Formula	Symmetry	Case	Method	Remark	Result	measured
Rb3TlCu2Nb2O2Te6	P2_1	Sb dopant on a Te site (Sb_Te)	r2SCAN, against HSE06's band edges	-	acceptor CTL w.r.t. VBM 0.97 eV; deepest defect level measured from the nearest band edge 0.97 eV	-
Zr4PdCuGe4P2S2	P-4m2	-	DFT (r2SCAN)	-	net magnetic moment μ 0.00 μ_B/atom	-
NaSr4GaAs2Te3	C2/c	-	r2SCAN+rVV10	-	rigidity modulus 25 GPa; modulus of elasticity 62 GPa	-
Zr3In	Cmcm	-	DFT (r2SCAN)	-	E_f -0.16 eV per atom	-
Ba2Ru2Cu4As5	I4/mmm	-	DFT (r2SCAN)	-	rigidity modulus 32 GPa; modulus of elasticity 84 GPa	-
Hf2N2Te	Immm	-	DFT (r2SCAN)	-	density ρ 8.90 g/cc; cohesive energy per atom 6.56 eV per atom	-
TaVSiO7	P213	-	DFT (r2SCAN)	-	net magnetic moment μ 0.00 μ_B/atom	-
Ni8O7	P2_1/m	-	DFT (r2SCAN)	-	density ρ 6.99 g/cc; formation energy ΔEcp relative to the most competing phases 47 meV atom⁻¹; cohesive energy per atom 4.85 eV per atom; electronic density of states at the Fermi level N(EF) 0.08 per eV per atom	-
NaBa2ReO6	Fm-3m	-	DFT (r2SCAN)	-	net magnetic moment μ 0.00 μ_B/atom	-
La3Tl2	P4_2/mnm	-	DFT (r2SCAN)	the magnetic order is undecided	net magnetic moment μ 0.41 μ_B/atom	-
Sr3As2O6	R-3m	(10-11) surface	DFT (r2SCAN)	-	E_surf 0.29 J/m2	-
TlZnOF3	Pmn2_1	-	r2SCAN+rVV10	-	E_f -1.95 eV per atom	-
HfTa3Ni2	Fmm2	-	DFT (r2SCAN)	-	density ρ 14.59 g/cc; formation energy ΔEcp relative to the most competing phases 45 meV atom⁻¹; cohesive energy per atom 6.84 eV per atom; electronic density of states at the Fermi level N(EF) 0.99 per eV per atom	-
α-Ce	Fm-3m	(100) surface	DFT (r2SCAN)	-	E_surf 1.24 J/m2	-
Cu2ZnSiS4	Pc	-	DFT (r2SCAN)	-	theoretical band-gap energy 2.13 eV	Cu2ZnSiS4 (orthorhombic, wurtzite-derived, Pmn21): band gap 3.25 eV
SrSc7As4S4	R-3m	-	DFT (r2SCAN)	-	K0 88 GPa	-
Ti3AgAu2Al3	Cmcm	(021) surface	DFT (r2SCAN)	-	E_surf 1.42 J/m2	-
CaMgSbBr	P6_3mc	-	HSE06 with spin-orbit coupling where it matters, at 300 K	-	HSE06 hole DOS mass 0.64 m_e	-
SnTa2O6	P-1	-	DFT (r2SCAN)	-	net magnetic moment μ 0.00 μ_B/atom	-
KCuTiSe2S	Cmcm	(132) surface	DFT (r2SCAN)	-	E_surf 0.30 J/m2	-
Lu6Y4Te15	C2/m	temperature: 300, carriers: electrons, doping: 19	strained cells' stresses (r2SCAN+D4)	-	P-wave modulus M as provided to AMSET 50 GPa	-
Dy2CF2	P-3m1	-	r2SCAN+rVV10	-	density ρ 8.64 g/cc; formation energy ΔEcp relative to the most competing phases -102 meV atom⁻¹	-
Sr2Al8C7	R-3m	-	hybrid DFT (HSE06)	-	theoretical band-gap energy 1.21 eV	-
Sc2WO6	P312	-	r2SCAN+U	-	E_f -3.15 eV per atom	-
Li2CdGeO4	Pmn2_1	-	DFT (r2SCAN)	-	average volume per atom 11.6 A^3/atom	volume 11.65 Å³/atom (diffraction)
CsScO2	Pbca	-	DFT (r2SCAN)	-	net magnetic moment μ 0.00 μ_B/atom	-
CuP15	P-1	(01-1) surface	DFT (r2SCAN)	-	E_surf 0.12 J/m2	-
Zr3Al6Ge	Cmmm	-	DFT (r2SCAN)	-	mean E_vac for a set of vacancies 1.81 eV	-
RbTlAt4	I4mm	-	r2SCAN+rVV10	-	net magnetic moment μ 0.00 μ_B/atom	-
Mg3WN4	Pnma	-	DFT (r2SCAN)	-	rigidity modulus 56 GPa; modulus of elasticity 145 GPa	-
RaHf8C2N8	P2/m	-	DFT (r2SCAN)	-	density ρ 11.19 g/cc; formation energy ΔEcp relative to the most competing phases 6 meV atom⁻¹; cohesive energy per atom 7.27 eV per atom; electronic density of states at the Fermi level N(EF) 0.10 per eV per atom	-
LaLuSb	I4/mmm	-	DFT (r2SCAN)	-	maximum local moment m_max 0.30 μB; μ0M 0.00 T; absolute spin polarisation at the Fermi level 0.00 %; energy change from FM to the most stable non-FM ordering -6.8 meV per magnetic atom	-